Computed values

Formula & Space group & Theory & Remark & Result & measured \\
\hline
Mg2O(CN2) & No. 12 & r²SCAN+rVV10 & - & theoretical min. direct gap 4.54 eV & - \\
K5Ag6TbCu2F32 & No. 3 & hybrid DFT (HSE06) & 4f levels left out & theoretical min. direct gap 3.73 eV & - \\
Cs4Er2InGaBr12 & No. 2 & hybrid DFT (HSE06) & 4f levels left out & theoretical min. direct gap 3.69 eV; theoretical energy gap including spin-orbit interaction 3.61 eV & - \\
La2VO5 & No. 2 & r²SCAN+U & - & theoretical min. direct gap 1.17 eV & - \\
Ba2PaVO6 & No. 225 & hybrid DFT (HSE06) & - & theoretical min. direct gap 3.04 eV & - \\
Sr3Ca5Mn8O24 & Pmc21 & r²SCAN+U & - & theoretical min. direct gap 1.03 eV & - \\
PtAlNbO6 & No. 1 & DFT (r2SCAN) & - & theoretical min. direct gap 1.29 eV & - \\
RaRhCuH6 & C2/m & r²SCAN+rVV10 & - & theoretical min. direct gap 1.45 eV & - \\
YBiCo2Se5 & No. 6 & r²SCAN+rVV10 & - & theoretical min. direct gap 0.82 eV & - \\
Ti3O5 & No. 15 & hybrid DFT (HSE06) & - & theoretical min. direct gap 1.93 eV; ρ 3.61 g/cm³; E_hull (compound itself excluded from the hull) 89 meV/atom & density = 4.35 g/cm³ (γ, monoclinic, X-ray density); Ti3O5 (C2/m): band gap = 0.14 eV \\
VAs2O5 & No. 36 & r²SCAN+U & - & theoretical min. direct gap 2.98 eV; theoretical energy gap including spin-orbit interaction 2.87 eV & - \\
ZnGa2TiO6 & No. 186 & DFT (r2SCAN) & - & theoretical min. direct gap 3.49 eV & - \\
BaAcTiS4 & No. 129 & hybrid DFT (HSE06) & - & theoretical min. direct gap 1.99 eV; ρ 4.80 g/cm³; E_hull (compound itself excluded from the hull) 35 meV/atom & - \\
MgWMo2Se6 & P-1 & r²SCAN+rVV10 & - & theoretical min. direct gap 0.66 eV & - \\
V2WO8 & No. 8 & hybrid DFT (HSE06) & - & theoretical min. direct gap 3.01 eV & - \\
GeSe2S & No. 154 & hybrid DFT (HSE06) & - & theoretical min. direct gap 2.58 eV & - \\
forsterite (Mg2SiO4) & Pnma & hybrid DFT (HSE06) & - & theoretical min. direct gap 6.70 eV; ρ 3.23 g/cm³; E_hull (compound itself excluded from the hull) -31 meV/atom & band gap = 8.7 eV (forsterite, 300 K, normal-incidence specular reflectance), density = 3.224 g/cm³ (forsterite, single crystal, 298 K) \\
ScAlTiO5 & Pnma & DFT (r2SCAN) & - & theoretical min. direct gap 3.50 eV & - \\
ThAu2P2 & P-3m1 & hybrid DFT (HSE06) & - & theoretical min. direct gap 1.06 eV & - \\
Mn2FeO6 & P-31m & r²SCAN+U+rVV10 & - & theoretical min. direct gap 1.93 eV & - \\
Co2SiO4 & No. 70 & hybrid DFT (HSE06) & - & theoretical min. direct gap 4.23 eV & - \\
YRhWO6 & No. 33 & DFT (r2SCAN) & - & theoretical min. direct gap 1.26 eV & - \\
Cd2Mn3O8 & No. 12 & DFT (r2SCAN) & - & theoretical min. direct gap 1.95 eV & - \\
P3N5 & No. 14 & hybrid DFT (HSE06) & - & theoretical min. direct gap 4.85 eV & - \\
Ag2Cu2O2(SeO3) & P-1 & r²SCAN+rVV10 & - & theoretical min. direct gap 0.82 eV & - \\
BaMn2N2 & P3 & hybrid DFT (HSE06) & - & theoretical min. direct gap 0.11 eV & - \\
K2Ba6Cr2ZrTiRu4O24 & No. 12 & hybrid DFT (HSE06) & - & theoretical min. direct gap 2.10 eV & - \\
Ca2RuSbO7 & No. 74 & hybrid DFT (HSE06) & - & theoretical min. direct gap 2.40 eV & - \\
RbLiAg2Cl4 & No. 23 & hybrid DFT (HSE06) & - & theoretical min. direct gap 4.00 eV; theoretical energy gap including spin-orbit interaction 2.90 eV & - \\
CdNiO2 & R-3m & DFT (r2SCAN) & - & theoretical min. direct gap 0.67 eV & - \\
Cu2MgSiTe4 & I-4 & r²SCAN+rVV10 & - & theoretical min. direct gap 0.98 eV & - \\
GeF4 & No. 217 & hybrid DFT (HSE06) & - & theoretical min. direct gap 8.37 eV & - \\